With DFT-HSE06, we obtain for Zn₂AlO₂N in Cmc2₁, #36 a calculated band gap of 3.1 eV.

With DFT-r2SCAN, we obtain for Ba3P2O6 in R-3m (no spin) a calculated band gap of 2.9 eV.

Experimentally, SrGeO3 (cubic perovskite, Pm-3m) has a band gap of 2.7 eV. Calculations on SrGeO3 in P21/c with DFT-HSE06 yield a calculated band gap of 5.1 eV.

With DFT-r2SCAN, we obtain for RbBO₂ in R3̄c, #167 a calculated band gap of 4.6 eV.

Calculations on Zn₈Si₈BiSb₃As₁₂ in C2, #5 with r2SCANh yield a calculated band gap of 1.4 eV.

Calculations on Y₄GeTe₄ in C2/m, #12 with DFT-HSE06 yield a calculated band gap of 0.2 eV.

Calculations on α-SrSiO₃ with evGW0 yield a calculated band gap of 8.2 eV.

With DFT-r2SCAN, we obtain for Nd₂Ir in Pnma, #62 (remark: 4f levels left out) a calculated band gap of 0.0 eV.